Simulation summary

Q: What does rSCAN give for Lu2 Mg1 O4 (I4/mmm, #139) (remark: doubtful: it includes the strain energy of another functional's geometry)?
A: The energy of formation is -3.37 eV/atom.

Experimentally, unstrained Ge (Fd-3m) has a volume of 22.63 Å³/atom (298 K, diffraction).
Q: What does rev-vdW-DF2 give for lonsdaleite germanium (uniaxial strain ∥ [11-20]: +2%)?
A: The volume is 24.5 Å³/atom.

Task: estimate the PBEsol result for a sheet of CdI2 (+3% biaxial strain in its plane).
Answer: electron affinity 3.94 eV

Task: estimate the PBE result for CrB-type NdGa.
Answer: net moment 1.83 μB/atom

Experiment gives TiCu (P4/mmm) a volume of 14.08 Å³/atom (diffraction).
Task: estimate the PBE result for B2 TiCu (initial space group P4/mmm).
Answer: volume 14.5 Å³/atom

Task: estimate the PBEsol result for Be1 P2 Sc2 Se1 (P-6m2, #187).
Answer: energy of formation -0.89 eV/atom

Task: estimate the MACE-MPA-0 (machine-learned potential) result for MgY2Te4 (P-6m2) (+2% biaxial strain in the (0001) plane) (remark: without LO-TO splitting).
Answer: top optical phonon 261 cm-1

When HgTe (zincblende, F-43m) is measured, the bulk modulus is 43 GPa.
Task: estimate the PBE result for wurtzite HgTe (P63mc).
Answer: bulk modulus 34 GPa

Task: estimate the PET-MAD-S 1.6 (machine-learned potential) result for Ag1 In1 S1 Te1 (I212121, #24) (uniaxial strain ∥ [010]: -2.25%).
Answer: energy relative to the unstrained cell 1.101 meV/atom and uniaxial stress, positive in tension -0.510 GPa

Task: estimate the PBE result for GaAl3N4 (P-43m) (-1% biaxial strain in the (001) plane) (remark: without LO-TO splitting).
Answer: top optical phonon 703 cm-1

Task: estimate the optB86b-vdW result for Sn3 Te8 W1 (P-6m2, #187) (in the unit cell of WMo3Te8).
Answer: density of states within about 0.4 eV of the Fermi level 0.603 states/eV per atom

Q: What does PET-OMat-S (machine-learned potential) give for Al1 Ga2 P3 (Cmc21, #36) (biaxial ε_∥ = +1.6%, (100) plane)?
A: The volume is 21.4 Å³/atom.

When Zn3P2 (P42/nmc) is measured, the band gap is 1.5 eV.
Task: estimate the HSE06 result for α-Zn3P2 (P42/nmc).
Answer: theoretical band gap 1.17 eV

Q: What does r2SCAN give for beta-HGaO2 (biaxial ε_∥ = -1%, (001) plane)?
A: The energy relative to the unstrained cell is 1.750 meV/atom and the mean in-plane stress, positive in tension is -3.591 GPa.

Task: estimate the PET-OMAD-S+D3(BJ) (machine-learned potential) result for Ga1 Nb1 S4 (P2/m, #10).
Answer: bulk modulus 51 GPa

Q: What does MACE-MPA-0 (machine-learned potential) give for BaSrSn2Se6 (Imm2)?
A: The volume is 29.7 Å³/atom.